Simulation summary

crystal & space group & case & functional & remark & result & observed \\
\hline
SrCaZr2O6 & I-42m & - & SevenNet-0 (machine-learned potential) & - & minimum optical phonon frequency ω$_{min}$ at the Γ point (imaginary modes negative) -135.3 cm-1 & - \\
Sr2GaTaO6 & I4/m & -2% uniaxial strain along [001] & DFT (PBEsol) & - & static dielectric constant ε$_0$ 28.5 & unstrained Sr(Ga0.5Ta0.5)O3 (alloy, cubic): static permittivity 26.9 \\
3R-CuAlO$_2$ & - & - & DFT (PBE) & - & volume 10.2 Å^3/atom & volume 10.04 Å³/atom (diffraction) \\
Sn$_3$S$_5$Se & Cm & [100], [010] shear strain component = +1.5% & PBE+D3(BJ) & - & electron effective mass 0.38 m0 & - \\
Sc8O8STe3 & P4/mmm & - & DFT (PBEsol) & - & ΔE$_f$ -2.86 eV/atom & - \\
hexagonal CdSe & - & - & DFT (LDA) & - & harmonic mean of the directional hole effective masses 0.130 m0 & hole mass 0.6 m_e \\
AgCuPdSb & F$\bar{4}$3m & - & DFT (PBEsol) & without LO-TO splitting & maximum zone-center phonon frequency (no LO-TO splitting) 148 cm-1 & - \\
KAg$_2$I$_3$ & Cmcm & - & DFT (PBEsol) & - & bulk modulus K 14 GPa & - \\
SrPbPBr & - & 2D sheet, in the SrPbPI lattice & PBE0@PBE & doubtful & ionisation energy 6.74 eV & - \\
LaScO$_3$ & P$\bar{3}$m1 & - & DFT (PBEsol) & - & electron effective mass 1.65 m0 & - \\
CdZn$_3$S$_2$Te$_2$ & P$\bar{4}$m2 & +1.6% biaxial strain in (001), no Poisson relaxation & DFT (LDA) & - & E$_{strain}$ 5.064 meV/atom; average of the two in-plane principal stresses (tension taken as positive) 2.001 GPa & - \\
CoPt$_7$Ni$_6$ & C2/m & [001] axis strained uniaxially by +0.5% & MACE-MPA-0 (machine-learned potential) & - & volume 13.4 Å^3/atom & - \\
Pb$_2$Si$_3$C$_5$ & P3m1 & in the Sn$_2$Si$_3$C$_5$ lattice & DFT (PBE) & - & mean nearest-neighbor separation 1.950 angstrom; mean bond length between the Pb site and its 4 nearest neighbours 2.154 angstrom & - \\
Cu$_2$InSb & Pmma & - & DFT (LDA) & - & volume 18.0 Å^3/atom & - \\
MgGePBi & R3m & [1$\bar{1}$00] axis strained uniaxially by +1.6% & PBE+D3(BJ) & doubtful & N(E) within ~0.2 eV of E$_F$ 0.383 states/eV per atom & - \\
CdSnO3 & C2/m & - & DFT (PBE) & - & electron effective mass 0.19 m0 & - \\
ZrMoN$_2$ & R$\bar{3}$m & - & PET-OMAD-S (machine-learned potential) & - & minimum optical phonon frequency ω$_{min}$ at the Γ point (imaginary modes negative) 161.7 cm-1 & - \\
spinel Sn$_3$N$_4$ & Fd$\bar{3}$m & - & DFT (PBE) & - & bulk modulus K 140 GPa & bulk modulus 149 GPa (γ, spinel, equation of state) \\
Al8Te2Se3S3 & Cm & -2.25% biaxial strain in the (100) plane & PET-OMAD-S+D3(BJ) (machine-learned potential) & - & volume 22.9 Å^3/atom & - \\
GeSiO4 & Cmmm & - & hybrid DFT (HSE06) & - & computed energy gap 5.46 eV & - \\
CdZnCl$_4$ & - & 2D sheet, strained +3.6% along both in-plane axes & DFT (r2SCAN) & - & ionisation energy 8.36 eV & - \\
monoclinic K$_2$SnBr$_6$ & - & - & DFT (r2SCAN) & - & ΔE (vs. Fm$\bar{3}$m phase) -16.37 meV/atom & - \\
Ti$_3$Co$_2$Ni$_2$Si$_5$ & Pmm2 & +1% (001) biaxial strain & MACE-MPA-0 (machine-learned potential) & - & E$_{strain}$ 1.549 meV/atom; average of the two in-plane principal stresses (tension taken as positive) 1.786 GPa & - \\
PtZn & P4/mmm & in the NiZn lattice & DFT (PBE) & - & elastic constant C$_{13}$ 385.3 GPa; elastic constant C$_{33}$ 475.4 GPa; elastic constant C$_{44}$ 186.3 GPa; Drude plasma energy ħω_p averaged over directions 8.218 eV; basal-plane Drude plasma energy ħω_p 7.297 eV; Drude plasma frequency for light polarized along c 9.803 eV & - \\